| Crystal | Symmetry | Case | Theory | Remark | Result | experiment |
|---|---|---|---|---|---|---|
| Ho5Pt2Te2 | Cmcm, #63 | - | HSE06 hybrid DFT | - | crystal density 9.54 g/cm³; ΔE vs. competing phases 125 meV per atom | - |
| AgCuHgGeTe4 | I-4, #82 | - | Boltzmann equation in r2SCAN | without scattering by electrons | lattice thermal conductivity anisotropy κ_max/κ_min at 300 K (r2SCAN) 1.01; lowest directional κL at 300 K (r2SCAN) 1.41 W m⁻¹ K⁻¹; κl,avg (300 K, phonon BTE, r2SCAN) 1.42 W m⁻¹ K⁻¹ | - |
| ScMn2Al5 | I4/mmm, #139 | - | r2SCAN meta-GGA | - | ratio of the second-largest to the largest principal plasma energy 1; solar absorption efficiency of a flat surface 40 %; daylight transmittance at a film thickness of 10 nm 24 %; localised surface plasmon Q factor (−ε1/ε2) for 300 nm light 0.26; reflectivity at 300 nm 52 %; reflectance contrast between polarisations at 300 nm 5 points | - |
| ordered Mg0.2Zn0.8O (11-20) | P3m1, #156 | - | r2SCAN meta-GGA | - | surface energy γ 1.24 J m⁻² | - |
| MoSi2-type Zr2Pd | - | - | r2SCAN meta-GGA | - | V/N 20.0 Å³/atom | volume 19.87 Å³/atom (diffraction) |
| NaNb3Te4O16 | P21/m | - | Meep, on r2SCAN with the gap of HSE06 | - | flat-lens zone efficiency η under 532 nm illumination 45.3 % | - |
| Mn4FeAl5 | P4/mmm | (103) surface | r2SCAN meta-GGA | - | surface energy γ 1.72 J m⁻² | - |
| Ba7W4O19 | C2/m | - | r2SCANh | - | theoretical direct gap Eg^dir 4.17 eV; theoretical Eg^SOC 4.05 eV; crystal density 7.49 g/cm³; ΔE vs. competing phases -8 meV per atom | - |
| Zr10In3Bi3 | P-62m, #189 | - | the bands' velocities (r2SCAN, with PBEsol's spin-orbit correction) | - | Drude plasma frequency calculated with r2SCAN 2.24 eV | - |
| Pd4Sn | I4/m, #87 | - | r2SCAN meta-GGA | - | majority-minus-minority spin polarisation of the current 0.00 %; ωp,min over all directions 5.82 eV; maximum directional plasma frequency ωp,max 6.03 eV; resistivity–mean free path product 10.1 10⁻¹⁶ Ω m²; resistivity × electron MFP, best axis 10.0 10⁻¹⁶ Ω m²; highest ρλ among the transport axes 10.2 10⁻¹⁶ Ω m² | - |
| chalcopyrite MgSiAs2 (110) | - | - | r2SCAN+rVV10 | - | surface energy γ 0.85 J m⁻² | - |
| YAgIn2 | Cmcm | - | r2SCAN meta-GGA | - | formation energy -0.45 eV atom⁻¹ | - |